Simulation summary

When 3C-Ag is calculated with LDA, the calculated bandgap is 0.00 eV. As measured, it has a band gap of 0 eV (a metal, no gap). We ran r2SCAN on barium gold germanide (BaAuGe2) (Cmcm, No. 63) and found that its volume is 24.7 Å3/atom.